VPd3Se4 (P-43m); DFT (PBEsol); lowest ω_opt(Γ) (< 0 if imaginary) 32.26 cm-1
MgCuZn2Se4 (I-42m); DFT (PBEsol); mean density of states in a window of roughly ±0.4 eV centred on EF 0.541 states/eV per atom; isotropic shear modulus μ (Hill approximation) 14.35 GPa; Hill Young's modulus EH 39.95 GPa; C11 70.05 GPa; C12 57.41 GPa; C13 56.21 GPa
Ca2Ni3 (P-3m1); r2SCAN meta-GGA; mean density of states in a window of roughly ±0.2 eV centred on EF 0.806 states/eV per atom
Al2MoVN4 (P3m1); r2SCAN meta-GGA; formation energy per atom -0.91 eV/atom
Na2NiPd2Se4 (Fmmm); MACE-MPA-0 (machine-learned potential) (remark: doubtful: it relaxed to a cell whose proportions differ from the given one's by over 8%); maximum zone-centre vibrational frequency of the computational cell 278.5 cm-1; alloy formation enthalpy from the Fmmm parent compounds Na2Pd3Se4 and Na2Ni3Se4 -4.561 meV/atom
MgZn2Ir (Fm-3m); HSE06 hybrid DFT (remark: doubtful: it includes the strain energy of another functional's geometry); formation energy per atom -0.30 eV/atom
Sc5InN6 (P2/m); MACE-MPA-0 (machine-learned potential); volume per atom 11.7 Å³/atom
LaCuC2 (Amm2); HSE06 hybrid DFT; mean density of states in a window of roughly ±0.2 eV centred on EF 0.188 states/eV per atom; Fermi-surface average of vF 5.564 10⁵ m/s
ScNbO4 (C2/m); MACE-MPA-0 (machine-learned potential); bulk elastic modulus 138 GPa
CrFeF6 (R-3); PBEsol+U (remark: not the ground state); maximum local spin moment 4.516 μB
CsRbCaH4 (I4mm), +3% shear strain between [100] and [001]; DFT (PBEsol); lowest ω_opt(Γ) (< 0 if imaginary) 53.77 cm-1; ε∞ (isotropic average) 3.270; long-wavelength index of refraction (isotropic average) 1.808
RhPt5 (C2/m); HSE06 hybrid DFT (remark: without LO-TO splitting); top zone-centre optical mode 208 cm-1
Ti3In2Al (P4/mmm); HSEsol; computed band gap 0.00 eV
tetragonal Pt2Si; LAK; mean density of states in a window of roughly ±0.2 eV centred on EF 0.239 states/eV per atom; Fermi-surface average of vF 11.18 10⁵ m/s
ZnCd3O8 (R-3); DSH (remark: doubtful: the step to a band edge, which was taken from another method's bands, may not hold here); computed band gap 4.68 eV
Pt3Ag2Cu (P-3m1); DFT (PBEsol); mean density of states in a window of roughly ±0.2 eV centred on EF 0.417 states/eV per atom
VW2C2N (Amm2); PET-OMAD-S (machine-learned potential); lowest ω_opt(Γ) (< 0 if imaginary) 203.2 cm-1
CsAgAsCl6 (C2), +1% uniaxial strain along [001], other dimensions held; DFT-LDA; computed band gap 0.00 eV
TaRu2Ge (Fm-3m); rev-vdW-DF2; computed band gap 0.00 eV
AlBN2 (Pmn21), at 4 GPa; vdW-DF3-opt1; volume per atom 7.9 Å³/atom
TaZrCrRu (P4mm), on the lattice of TaNbCrRu; r2SCAN+rVV10; total magnetic moment per atom 0.17 μ_B/atom
Li4TiSnN4 (C2/m); r2SCAN meta-GGA; harmonic average of the effective mass of holes over crystal directions 0.592 mₑ; maximum zone-centre vibrational frequency of the computational cell 644.7 cm-1
hexagonal Mn3Ge (P63/mmc), +0.8% biaxial strain in the (0001) plane; DFT (PBEsol); computed band gap 0.00 eV; vs measured: unstrained Mn3Ge (phase not stated): band gap 0 eV (a metal, no gap)
HfTiNbAu (P4mm); AM05; mean density of states in a window of roughly ±0.2 eV centred on EF 1.045 states/eV per atom; Fermi-surface average of vF 3.511 10⁵ m/s
Mo2PtCo (Pmm2); DFT-LDA; mean density of states in a window of roughly ±0.2 eV centred on EF 0.654 states/eV per atom; Fermi-surface average of vF 4.278 10⁵ m/s
ZrSeTe (C2/m); rVV10; volume per atom 29.0 Å³/atom
Mg2Nb2Ti (I4/mmm); HSE06 hybrid DFT; lowest ω_opt(Γ) (< 0 if imaginary) 64.06 cm-1
CdMg3ZnS2Te3 (Cm), -2.4% biaxial strain in the (001) plane, other dimensions held; HISS; computed minimum vertical band gap 2.688 eV
Ca2SiTe4 (I-42m); PET-MAD-S 1.6 (machine-learned potential); volume per atom 41.8 Å³/atom
MoNb2S6 (R-3); optB88-vdW; mean density of states in a window of roughly ±0.2 eV centred on EF 0.577 states/eV per atom
TiNbAu (P4/nmm), +2.4% uniaxial strain along [100], other dimensions held; r2SCAN+rVV10; mean density of states in a window of roughly ±0.2 eV centred on EF 0.869 states/eV per atom; energy difference ΔE with respect to the unstrained lattice 6.418 meV/atom; uniaxial stress (tension positive) 5.012 GPa
MoN (P63/mmc), -0.5% uniaxial strain along [0001]; HSE06 hybrid DFT; volume per atom 9.7 Å³/atom; vs measured: unstrained MoN (P63mc): volume 10.01 Å³/atom (diffraction)